Simulation summary

formula; space group; case; method; remark; result; measured
TiGe3C4; P3m1; on the lattice of TiSi3C4; HSE06; -; theoretical min. direct gap 2.357 eV; -
Zn4Mg3O7; R3m; +2% biaxial strain in the (0001) plane; MACE-MPA-0 (machine-learned potential); -; "strain energy 7.166 meV/atom; mean in-plane stress σ_∥ (positive = tensile) 4.529 GPa"; -
Au2ScSb; P4/mmm; -; OFR2; -; formation energy from the elements -0.5 eV/atom; -
AuBiO2; C2/m; -; SevenNet-0 (machine-learned potential); -; atomic volume 19 Å3/atom; -
Ga2O3; R3m; -; r2SCAN; without LO-TO splitting; highest-frequency Γ mode without LO–TO splitting 720 1/cm; Ga2O3 (beta, monoclinic, C2/m): highest zone-centre phonon = 767.3 cm⁻¹ (293 K, polarized micro-Raman)
KRbLiAs; F-43m; -; PET-MAD-S 1.6 (machine-learned potential); without LO-TO splitting; highest-frequency Γ mode without LO–TO splitting 146 1/cm; -
BeZnS2; P-4m2; -; LDA; -; atomic volume 16 Å3/atom; -
CsRb3K2As2; P3m1; +2% uniaxial strain along [0001]; r2SCAN; -; avg. transverse strain ε_T -0.369 %; -
CsIBr2; P63/mmc; -; rev-vdW-DF2; -; theoretical min. direct gap 1.875 eV; -
Sn2Al3CoY3; P-62m; -; MS2; -; density of states within about 0.2 eV of the Fermi energy 0.278 states/eV per atom; -
Hg4CdSe3Te2; Imm2; +1.6% biaxial strain in the (001) plane; r2SCAN+rVV10; -; atomic volume 31 Å3/atom; -
ZnAgCu2; P4/mmm; -; HSE03; -; theoretical E_gap 0.0 eV; -
Ga2Hg2S3Se; Cm; on the lattice of In2Ga2S3Se; r2SCAN+rVV10; -; min. optical phonon freq. at Γ (imag. as negative) 27.11 1/cm; -
YKTe2; P-3m1; -; PBEsol; -; Θ_D (elastic) 198.0 K; -
MnZrBa2O6; Fm-3m; -; r2SCAN+rVV10; not the ground state; net spin moment 0.3 μB/atom; -
BAl4As4Sb; I-4m2; -; HSE06; without LO-TO splitting; highest-frequency Γ mode without LO–TO splitting 575 1/cm; -
Sr2TeI2; P-3m1; -; vdW-DF-cx; -; atomic volume 41 Å3/atom; -
Ga4N3As; Pmm2; -; PET-OMat-S (machine-learned potential); -; atomic volume 14 Å3/atom; -
V2BaAs2O11; R-3m; -; HSE06; -; theoretical E_gap 1.7 eV; -
RhMoNbTa; P4mm; -; vdW-DF3-opt2; -; formation energy from the elements -0.3 eV/atom; -
ZnAgPt2; P4/mmm; -; r2SCAN; -; formation energy from the elements -0.3 eV/atom; -
Cu3LiSSe; P3m1; -; LDA; -; hole eff. mass (directional harmonic avg.) 0.583 mₑ; -
InCuLa; P63/mmc; -; r2SCAN; doubtful: it relaxed to a cell whose proportions differ from the given one's by over 8%; min. optical phonon freq. at Γ (imag. as negative) 45.24 1/cm; -
rock-salt CaTe; -; -; LDA; -; "G_VRH 27.59 GPa; isotropic Young's modulus in the Voigt–Reuss–Hill (VRH) scheme 68.61 GPa; c11 104.9 GPa; c12 14.37 GPa; c44 19.58 GPa; highest Γ-point phonon frequency of the simulation cell 182.1 1/cm"; -